{"compound": "CoY2Ge2", "space_group": "C2/m", "method": "r2SCAN meta-GGA", "magnetic moment per atom [μB/atom]": 0.1}
{"compound": "AlInS3", "space_group": "Pnnm", "method": "r2SCAN+rVV10", "magnetic moment per atom [μB/atom]": 0.0}
{"compound": "FeLa2LiO6", "space_group": "R-3", "method": "r2SCAN+U", "volume [A^3/atom]": 11}
{"compound": "GaAs doped to 10^18.3 cm⁻³ with zinc, grown at 550 °C in 10^−1 bar of hydrogen with the anion chemical potential a fraction 0.6 of the way from the anion-poor to the anion-rich limit, and subsequently annealed at 475 °C", "method": "r2SCAN", "remark": "an upper limit", "log₁₀(compensating charge density/cm⁻³)": 12}
{"compound": "Cu2SrO2", "space_group": "I41/amd", "method": "r2SCAN meta-GGA", "crystallographic density Dx [g/cm³]": 5.62, "energy above the convex hull of competing phases [meV per atom]": 29, "cohesive energy [eV/atom]": 4.58, "measured": "density 5.54 g/cm³ (single crystal, X-ray density, X-ray diffraction)"}
{"compound": "BePtLuSi2", "space_group": "I4mm", "method": "a learned potential, on a structure that the potential relaxed and DFT didn't", "mean atomic volume of the structure optimised with a machine-learned potential and not with DFT [A^3/atom]": 15.27, "ΔEf with both energy and relaxation from an ML potential instead of DFT [eV/atom]": -0.647, "energy relative to competing phases from a machine-learning potential, on a geometry optimized with the potential but not with DFT [meV per atom]": 149}
{"compound": "NiLuB4", "space_group": "Cmmm", "method": "r2SCAN meta-GGA", "volume [A^3/atom]": 9}
{"compound": "CaK2F4", "space_group": "Pbam", "method": "r2SCAN+rVV10", "magnetic moment per atom [μB/atom]": 0.0}
{"compound": "cadmium metasilicate", "space_group": "R-3", "method": "HSE06 hybrid DFT", "calculated direct band gap [eV]": 4.31, "measured": "CdSiO3 (P21/c): band gap 5.1 eV (powder, 10 K, synchrotron UV-VUV luminescence excitation edge)"}
{"compound": "PtPb7I16", "space_group": "P-1", "system": "ISPIN = 1", "method": "rev-vdW-DF2", "volume [A^3/atom]": 42}
{"compound": "As2O3", "space_group": "R3m", "method": "r2SCAN meta-GGA", "E_f [eV/atom]": -1.2, "measured": "As2O3 (phase not stated): formation enthalpy -157 kcal/mol (298 K)"}
{"compound": "SiEt3(OMe), 120 °C", "method": "B3LYP-D3(BJ)", "energy of the transition state on the oxide [eV]": 0.97, "reaction energy ΔE on oxide [eV]": -0.34}
{"compound": "La2NSe", "space_group": "R-3m", "system": "(10-14) surface", "method": "r2SCAN meta-GGA", "E_vac − EF [eV]": 2.1}
{"compound": "La3Sr2H13", "space_group": "C2", "method": "an optimally tuned hybrid (PBE-based)", "tuned SR EXX fraction [%]": 22.9, "⟨r²⟩ − ⟨r⟩² of the Wannier function used for tuning [Å²]": 2.54}
{"compound": "Ga3ScO6", "space_group": "R3", "method": "r2SCAN meta-GGA", "magnetic moment per atom [μB/atom]": 0.0}
{"compound": "H–Si–S–Si–Br dimer structure under −2% strain", "method": "GGA-PBE", "ΔE(strain + steric) [eV per dimer]": 0.53, "ionization energy [eV]": 5.37}
{"compound": "Ta2SbSe2", "space_group": "R3m", "method": "r2SCAN+rVV10", "E_f [eV/atom]": -0.6}
{"compound": "ZrInF7", "space_group": "P21", "method": "r2SCAN+rVV10", "remark": "or more", "largest principal effective mass of holes [mₑ]": 50}
{"compound": "ZnSmPO", "space_group": "P4/nmm", "method": "r2SCAN meta-GGA", "volume [A^3/atom]": 17}
{"compound": "AlNaGe3O8", "space_group": "P1", "method": "r2SCAN meta-GGA", "energy above the convex hull of competing phases [meV per atom]": 12}
{"compound": "CsTlCl3", "space_group": "Fm-3m", "method": "r2SCAN+rVV10", "magnetic moment per atom [μB/atom]": 0.0}
{"compound": "cesium lithium tungstate", "space_group": "I-4", "method": "TASK", "calculated difference between the minimum direct gap and the fundamental gap with the TASK functional [eV]": 0.05}
{"compound": "CdPb2TeO6", "space_group": "R-3", "method": "r2SCAN+rVV10", "effective mass of electrons [mₑ]": 1.10}
{"compound": "Co2NaKO4", "space_group": "I-4", "method": "r2SCAN+U", "volume [A^3/atom]": 14}